Calculated properties

Calculations on MnAl (manganese aluminum) in Pm$\bar{3}$m, no. 221 (+1.6% equibiaxial strain in (001)) with r2SCAN (remark: doubtful) yield a volume of 14 Å³/atom.
With PET-OMat-S (machine-learned potential), we obtain for Al$_2$Mo$_5$C$_2$N in R$\bar{3}$m, no. 166 a volume of 13 Å³/atom.
Calculations on Hg2Cd3S4Se in I-4m2 with MACE-MPA-0 (machine-learned potential) yield a volume of 27 Å³/atom.
Calculations on Sc$_6$Mg$_2$O in Fm$\bar{3}$m, no. 225 (-3.6% equibiaxial strain in (001)) with PBEsol yield a volume of 19 Å³/atom.
Calculations on TaP (tantalum phosphide) in I4$_1$md, no. 109 with PET-OMat-S (machine-learned potential) yield a volume of 16 Å³/atom.
With r2SCAN, we obtain for Al$_2$ZnW in I$\bar{4}$m2, no. 119 a volume of 14 Å³/atom.
With PET-OMat-S (machine-learned potential), we obtain for Al$_2$Pt$_4$MnCr in P4mm, no. 99 a volume of 15 Å³/atom.
With MACE-MPA-0 (machine-learned potential), we obtain for WAu8 in I4/mmm (remark: doubtful: it relaxed to a cell whose proportions differ from the given one's by over 8%) a volume of 18 Å³/atom.
With rVV10, we obtain for C6H12AgN2O8 in P-1 (biaxially strained by -1.2% in the (001) plane) a volume of 9 Å³/atom.
With SevenNet-l3i5+D3(BJ) (machine-learned potential), we obtain for NaHO in P4/nmm, no. 129 a volume of 10 Å³/atom. In the lab, NaHO (P21/m) shows a volume of 10.98 Å³/atom (diffraction).
Calculations on RbCsH$_2$ in P4/mmm, no. 123 (-2.4% equibiaxial strain in (110)) with PET-MAD-S 1.6 (machine-learned potential) yield a volume of 25 Å³/atom.
Calculations on ZrPd2CoSi4 in Pm with PBEsol yield a volume of 14 Å³/atom.
Calculations on SnS (tin monosulfide) in P6$_3$/mmc, no. 194 with r2SCAN-L yield a volume of 25 Å³/atom. In the lab, SnS (Pnma) shows a volume of 24.19 Å³/atom (diffraction).
With PBEsol, we obtain for Mn2FePtPd2 in P4mm (+3% uniaxial strain along [110]) (remark: not the ground state) a volume of 14 Å³/atom.
With PBEsol, we obtain for CdMgSeTe in P3m1, no. 156 a volume of 31 Å³/atom.
Calculations on Co$_3$Ge in Cmcm, no. 63 (alternating spin-up and spin-down (001) planes) with PBEsol yield a volume of 11 Å³/atom.